Li2BiNbO6 [#146] | PBE | volume: 11.4 Å³ per atom
Hf2Ta3C5 [R-3m], +1% biaxial strain in the (0001) plane | PBEsol | volume: 11.6 Å³ per atom
ordered InSe0.5S0.5 [#156] | PBE+D3(BJ) | volume: 27.7 Å³ per atom
Mg3CdGe4O8 [#6] | SevenNet-0 (machine-learned potential) | volume: 15.2 Å³ per atom
Ru3Ni [Pmmm] | PBEsol | volume: 12.7 Å³ per atom
cubic perovskite BaRuO3 [Pm-3m] | MACE-MPA-0 (machine-learned potential) | volume: 13.4 Å³ per atom [experimental value: BaRuO3 (R-3m): volume 13.78 Å³/atom (diffraction)]
tetragonal BaNi2As2 | MACE-MPA-0 (machine-learned potential) | volume: 20.2 Å³ per atom
TaWTe4 [#187] | rev-vdW-DF2 | volume: 26.2 Å³ per atom
In3Li5O4 [#8] | PBEsol | volume: 13.9 Å³ per atom
InGaPAs [#25], (100)-plane biaxial strain: +1% | PET-MAD-S 1.6+D3(BJ) (machine-learned potential) | volume: 24.1 Å³ per atom
RuNiGaAl [P4mm], -1% biaxial strain in the (001) plane | LDA | volume: 12.2 Å³ per atom
Sc2GaAlO6 [#8], -3% uniaxial deformation along [010] | r2SCAN+D3(BJ)-ATM | volume: 10.7 Å³ per atom
In3GaSbAs3 [#6] | WC | volume: 28.2 Å³ per atom
wurtzite gallium(III) nitride [#186] | rVV10 | volume: 11.9 Å³ per atom [experimental value: volume 11.52 Å³/atom (diffraction)]
RuCoNi2Si8 [#10] | LDA | volume: 13.0 Å³ per atom
Ge2Si2C [#160], (0001)-plane biaxial strain: -1% | PBEsol | volume: 16.7 Å³ per atom
Ru2Co3Cu5 [P-6m2], +1% biaxial strain in the (10-10) plane | PBE | volume: 12.3 Å³ per atom
AlB5N6 [#38] | PBE+D3(BJ) | volume: 9.8 Å³ per atom
cubic K3Bi [Fm-3m] | PBEsol | volume: 39.0 Å³ per atom [experimental value: K3Bi (P63/mmc): volume 45.17 Å³/atom (diffraction)]
sulfur(IV) oxide (SO2) [#92] | PBE (remark: doubtful) | volume: 24.1 Å³ per atom [experimental value: SO2 (Aea2): volume 18.45 Å³/atom (143 K, diffraction)]
GaAl2As3 [#44], -2.4% uniaxial deformation along [100] | GFN1-xTB (tight binding) | volume: 22.2 Å³ per atom
alpha-nickel monosulfide [#194], (0001)-plane biaxial strain: +2.4% | r²SCAN | volume: 13.5 Å³ per atom [experimental value: unstrained NiS (P63/mmc): volume 13.71 Å³/atom (300 K, diffraction)]
Ga2PAs [P-4m2] | GFN1-xTB (tight binding) | volume: 23.2 Å³ per atom
Ga2TeSe [P63mc], -3% biaxial strain in the (0001) plane | PBE+D3(BJ) | volume: 26.0 Å³ per atom